Formula & Symmetry & Case & Theory & Remark & Atomic volume [Å3/atom] & lab value \\
\hline
Bi4Te2Se & R-3m & -0.8% uniaxial strain along [1-100] & PBE+D3(BJ) & - & 32.4 & - \\
MnO$_6$Sr$_2$Ti & No. 123 & - & GGA-PBEsol & not the ground state & 11.3 & - \\
FeNiPt$_2$ & No. 123 & biaxial ε$_∥$ = +2%, (110) plane & GGA-PBE & - & 14.1 & - \\
B$_2$NP & No. 187 & - & DFT-LDA & - & 11.8 & - \\
Au$_3$Cu & No. 221 & - & EAM (force field) & - & 15.7 & volume 15.76 Å³/atom (diffraction) \\
Co$_3$RuSi$_8$ & No. 166 & at 2 GPa & r²SCAN & - & 12.9 & - \\
BrGePPb & No. 31 & - & DFT-LDA & - & 23.9 & - \\
ordered Hg$_{0.8}$Zn$_{0.2}$Se & No. 160 & biaxial ε$_∥$ = +1%, (0001) plane & BLYP & - & 30.5 & - \\
CoNiSi4 & C2/m & -1.5% uniaxial strain along [001] & PET-MAD-S 1.6 (machine-learned potential) & - & 12.6 & - \\
C$_7$NbTa$_6$ & No. 166 & at 9 GPa & LAK & - & 11.1 & - \\
Br$_4$F$_2$Na$_3$Sc & No. 139 & - & PET-MAD-S 1.6 (machine-learned potential) & - & 34.7 & - \\
Co2NiSi6 & I4/mmm & - & PET-OMat-S (machine-learned potential) & - & 12.9 & - \\
SnSb2Te4 & I-4m2 & -2% uniaxial strain along [001] & GGA-PBEsol & - & 32.0 & unstrained SnSb2Te4 (R-3m): volume 31.94 Å³/atom (diffraction) \\
Li2TaSbO6 & R3 & - & GGA-PBE & - & 10.7 & - \\
CoGePtSi & No. 11 & - & MACE-MPA-0 (machine-learned potential) & - & 14.2 & - \\
ordered Sn$_{0.5}$Si$_{0.5}$O$_2$ & No. 65 & uniaxial strain ε = +1.6% along [100] & PBE+D3 & - & 10.4 & - \\